Calculated properties

- BaFe$_2$P$_2$O$_8$ [R$\bar{3}$]: r²SCAN+U max. atomic moment 3.48 Bohr magnetons, magnetization 0.00 T, energy by which FM order is favored over the best competing order -400 meV per magnetic atom; vs experiment: ordered moment = 5 μB (for Fe, powder neutron diffraction)
- AuAg$_2$SI [P2$_1$], spin polarisation off: r²SCAN+rVV10 formation energy from the elements -0.12 eV per atom
- Ga$_2$NiZr$_6$ [P$\bar{6}$2m]: r2SCAN meta-GGA magnetic moment 0.08 μ_B/atom
- SnY$_2$Rb$_2$Se$_5$ [P2$_1$/m]: HSE06 hybrid DFT calculated smallest valence-to-conduction band separation at the same k-point 1.65 eV
- PtKCs [Pnma]: r2SCAN meta-GGA cell volume per atom 35.7 Å3/atom
- Fe$_3$Mn [P6$_3$/mmc], spin polarisation off: GGA-PBE calculated density 8.97 g/cm^3, crystal binding energy relative to isolated atoms 4.62 eV per atom, total density of states (TDOS) at E$_F$ 1.16 per eV per atom
- CrCs$_4$S$_4$ [I$\bar{4}$3m]: GGA-PBE formation energy from the elements -0.96 eV per atom
- UOs2Ga2 [Fddd]: GGA-PBE max. atomic moment 0.94 Bohr magnetons, magnetization 0.00 T, spin polarization ratio at the Fermi energy (absolute value) 0.0 %, energy by which FM order is favored over the best competing order -11 meV per magnetic atom